Computed values

compound; space group; system; experiment; method; result
Ti3SnS8; -; freestanding sheet, cell parameters taken from Zr3SnS8; -; HSEsol; computed energy band gap 0.51 eV
Sr2ZrTaO6; P4/mmm, No. 123; -; -; DFT (PBEsol); density of states N(E) averaged over approximately EF ± 0.2 eV 0.184 states/eV per atom
Co; P4132; -; Co (Fm-3m): volume 11.17 Å³/atom (diffraction); MEAM (force field); average volume per atom 11.3 Å^3/atom
wurtzite GaSb; P63mc; -; -; PBE+D4; lowest optical-branch frequency at the BZ center (negative for an imaginary mode) 35.54 cm-1